Computed values

At the r2SCAN level, monoclinic FeTaO4 (iron(III) tantalate) [P2/c] shows a density of 7.622 g/cm3, a mean nearest-neighbour distance of 1.937 angstrom, a lattice constant a of 4.649 angstrom, a lattice constant b of 5.631 angstrom, a cell parameter along the c axis of 5.006 angstrom and a β (conventional cell) of 90.26 °. At the PBE level, Ge3Si [P63mc] (remark: doubtful: the gap is so narrow that the bands may be crossed or inverted) shows a computed bandgap energy of 0.12 eV. According to r2SCAN, TiMo [Cmmm] has a volume of 15.8 A^3/atom. At the PBE+U level, Mn2PtO6 [P42/mnm] shows a lattice constant a of 4.528 angstrom and a cell parameter along the c axis of 9.171 angstrom. At the SCAN level, tetragonal HfVN2 [P4/mmm] (non-spin-polarized) shows a volume of 10.2 A^3/atom. At the PBE level, orthorhombic NiCu [Cmmm] (under 3 GPa) (remark: doubtful) shows a mean density of states in a window of roughly ±0.2 eV centred on E_F of 0.892 states/eV per atom. At the r2SCAN level, monoclinic HfTi2Nb3C5N [Cm] (shear strain of +2.25% between the [001] and [010] directions) shows a mean density of states in a window of roughly ±0.4 eV centred on E_F of 0.283 states/eV per atom, an energy difference ΔE with respect to the unstrained lattice of 3.831 meV/atom and a shear stress component of 4.940 GPa. At the r²SCAN+D3(BJ) level, monoclinic SbGaSe2Te [C2/m] shows a volume of 26.1 A^3/atom. According to PBEsol, orthorhombic Pt2GeSi [Pmc21] (+1.2% strain applied along the [001] axis) has a lattice constant a of 3.646 angstrom, a lattice constant b of 5.980 angstrom, a cell parameter along the c axis of 5.727 angstrom, a density of 13.06 g/cm3, a mean nearest-neighbour distance of 2.439 angstrom and a smallest first-neighbour distance of germanium of 2.497 angstrom. According to LDA, cubic Li2AuGa [F-43m] has a volume of 13.9 A^3/atom. In experiments on it, the volume is 14.81 Å³/atom (diffraction). According to HSE06@PBE, Ba2ZrSnO6 [P4/mmm] has a computed bandgap energy of 5.39 eV. Measurements on BaZr0.5Sn0.5O3 (alloy, Pm-3m) find a band gap of 4.2 eV (UV-vis diffuse reflectance at room temperature). According to PBE+D3(BJ), rhombohedral Sr2NBr (strontium nitride bromide) [R-3m] has a volume of 24.2 A^3/atom. When Sr2NBr (R-3m) is measured, the volume is 24.37 Å³/atom (diffraction). At the PBE+D3(BJ) level, InS [P-6m2] shows an electron effective mass m* of 0.14 m0. Experiment gives InS (orthorhombic, Pnnm) an electron mass of 0.4 m_e. At the r2SCAN level, a free-standing 2D crystal of W2S3Se (remark: doubtful) shows an E_vac − E_VBM of 5.55 eV. According to PBE, cubic Fe (iron) [Im-3m] has a net spin moment of 2.08 μB/atom. Experiment gives it a saturation moment per atom of 2.22 μB (bulk). According to RPBE, orthorhombic Fe2PtCo [Pmmm] (remark: doubtful: it relaxed to a cell whose proportions differ from the given one's by over 8%) has a formation energy per atom of -0.13 eV atom⁻¹. According to PBE, rhombohedral LiCoPO4 (lithium cobalt phosphate) [R-3] (remark: not the ground state) has a formation energy per atom of -1.83 eV atom⁻¹. At the r2SCAN level, orthorhombic TaNb3N4 [Pmm2] (remark: doubtful: it includes the strain energy of another functional's geometry) shows a formation energy per atom of -1.34 eV atom⁻¹. At the optB88-vdW level, cubic Pt2BeGa [Fm-3m] shows a volume of 13.9 A^3/atom. According to PBE, hexagonal cadmium telluride (under 0.5 GPa) has a ΔV/V of -1.359 %. According to PBE0, orthorhombic H (hydrogen) [Cmmm] has a computed bandgap energy of 10.65 eV. Experimentally, H2 (solid, P63/mmc) has a band gap of 15.0 eV (solid molecular hydrogen). At the MACE-MPA-0 (machine-learned potential) level, orthorhombic Ti4GaAl3 [Pmmm] (+1.5% biaxial strain parallel to (010)) shows a volume of 16.3 A^3/atom. According to PBE+D3(BJ), CuGaSSe [Aem2] (remark: doubtful: it includes the strain energy of another functional's geometry) has a formation energy per atom of -0.50 eV atom⁻¹. At the PBE level, monoclinic InBAlN3 [P21] shows a volume of 10.2 A^3/atom. At the PBEsol level, tetragonal Tl2Ge2Cl3Br3 [P-4m2] shows a lattice constant a of 5.258 angstrom, a cell parameter along the c axis of 10.52 angstrom, a density of 5.137 g/cm3, a mean nearest-neighbour distance of 2.820 angstrom, a smallest first-neighbour distance of chlorine of 2.535 angstrom and a maximum first-shell bond length around chlorine of 2.629 angstrom. At the r2SCAN level, B2 LiAg (remark: doubtful) shows a mean carrier speed at the Fermi energy of 10.76 10⁵ m/s. At the WC level, MnFePd3Ni3 [P4mm] (remark: doubtful: it includes the strain energy of another functional's geometry) shows a formation energy per atom of -0.07 eV atom⁻¹. At the rSCAN level, Ga2Al3Sb5 [Imm2] shows a computed E_g (direct) of 1.190 eV. At the r²SCAN+D3(BJ) level, trigonal Al4TeSeS2 [P3m1] (under 6 GPa) shows a volume of 21.7 A^3/atom. At the RPBE level, Ta [Im-3m] shows a computed bandgap energy of 0.00 eV. Experimentally, it has a band gap of 0 eV (a metal, no gap). According to SCAN, fcc silver has a Voigt-Reuss-Hill Poisson ratio ν_VRH of 0.370, a polycrystalline longitudinal sound velocity of 3.811 km/s, a shear sound speed (polycrystalline) of 1.733 km/s and a θ_D from elastic constants of 225.8 K. When it is measured, the Poisson's ratio is 0.37 (fcc, 298 K), the longitudinal speed of sound is 3.71 km/s, the transverse speed of sound is 1.6 km/s (isotropic) and the Debye temperature is 215 K (fcc). At the HSE06 level, a free-standing 2D crystal of ScInS3 (remark: doubtful) shows an E_vac − E_CBM of 3.79 eV.